{"compound": "ZnO (zinc oxide)", "measured": "volume 11.90 Å³/atom (293 K, diffraction)", "method": "CHGNet 0.3.0 (machine-learned potential)", "volume [Å³/atom]": 12.4}
{"compound": "ScBN2", "space_group": "R3m, rhombohedral", "system": "fixed InBN2 cell", "method": "PET-MAD-S 1.6 (machine-learned potential)", "remark": "without LO-TO splitting", "maximum zone-center phonon frequency (no LO-TO splitting) [cm⁻¹]": 986}
{"compound": "TaMo3S7Te", "space_group": "Cm, monoclinic", "system": "-1.5% (100) biaxial strain", "method": "vdW-DF-cx", "elastic strain energy [meV atom⁻¹]": 6.516, "avg. in-plane stress (+ = tension) [GPa]": -3.702}
{"compound": "ScGaO3", "space_group": "Cm, monoclinic", "method": "DFT-PBEsol", "theoretical lowest direct band-gap energy E_dir [eV]": 2.718}
{"compound": "4H-silicon carbide", "system": "-1.5% (10-10) biaxial strain", "method": "DFT-PBEsol", "remark": "doubtful", "elastic strain energy [meV atom⁻¹]": 8.912}
{"compound": "NbMo3S4Se4", "space_group": "P3m1, trigonal", "method": "DFT (r2SCAN)", "D(E) averaged from about 0.4 eV below to about 0.4 eV above EF [states/eV per atom]": 0.199}
{"compound": "ZrTiO4", "space_group": "Pmn21", "system": "-2% biaxial strain in the (001) plane", "measured": "unstrained ZrTiO4 (orthorhombic, Pbcn): density 5.06 g/cm³", "method": "DFT-PBEsol", "a [Å]": 3.814, "lattice parameter b [Å]": 6.109, "c [Å]": 9.488, "volumetric mass density [g cm⁻³]": 3.051, "mean nearest-neighbour distance [Å]": 1.878, "minimum first-shell distance around O [Å]": 1.770}
{"compound": "BiGe2InTe5", "space_group": "P3m1, trigonal", "method": "HSEsol", "theoretical band gap [eV]": 0.47}
{"compound": "hexagonal close-packed aluminum", "system": "starting from hexagonal close packing", "measured": "Al (Fm-3m): Young's modulus 68 GPa (bonding wire); Al (fcc, Fm-3m): shear modulus 26.2 GPa", "method": "PET-MAD-S 1.6 (machine-learned potential)", "modulus of rigidity (Hill average) [GPa]": 30.12, "E_Hill [GPa]": 80.92, "elastic stiffness constant C11 [GPa]": 148.2, "elastic stiffness constant C12 [GPa]": 75.10, "elastic stiffness constant C13 [GPa]": 43.36, "elastic stiffness constant C33 [GPa]": 155.7}
{"compound": "rock-salt germanium selenide", "space_group": "Fm-3m, cubic", "method": "MACE-MPA-0 (machine-learned potential)", "modulus of rigidity (Hill average) [GPa]": 33.24, "E_Hill [GPa]": 84.67, "elastic stiffness constant C11 [GPa]": 159.3, "elastic stiffness constant C12 [GPa]": 13.81, "elastic stiffness constant C44 [GPa]": 18.46}
{"compound": "Pb4Zn2SeTe5", "space_group": "Pm, monoclinic", "system": "-0.8% (010) biaxial strain", "method": "DFT-PBE", "remark": "doubtful", "harmonic mean of the directional hole effective masses [m_0]": 0.451}
{"compound": "1T-hafnium disulfide", "system": "applied [1-100]–[0001] shear of +1.5%", "method": "HSE06@PBE", "theoretical lowest direct band-gap energy E_dir [eV]": 2.787}
{"compound": "Al2PAs", "space_group": "R3m, rhombohedral", "system": "applied [0001]–[1-100] shear of +2.4%", "method": "BLYP", "elastic strain energy [meV atom⁻¹]": 1.636, "τ_shear [GPa]": 0.946}
{"compound": "CdMnTe2", "space_group": "Cm, monoclinic", "system": "+1.5% uniaxial deformation along [010], cell otherwise fixed", "method": "DFT-PBEsol", "remark": "doubtful", "harmonic mean of the directional hole effective masses [m_0]": 0.363}
{"compound": "Ga6AsSb5", "space_group": "P3m1, trigonal", "method": "DFT (LDA)", "a [Å]": 4.239, "c [Å]": 20.72, "volumetric mass density [g cm⁻³]": 5.676, "mean nearest-neighbour distance [Å]": 2.573}
{"compound": "Zn2Cr2Nb2O9", "space_group": "P1", "method": "DFT (r2SCAN)", "magnetic moment [Bohr magnetons per atom]": 0.53}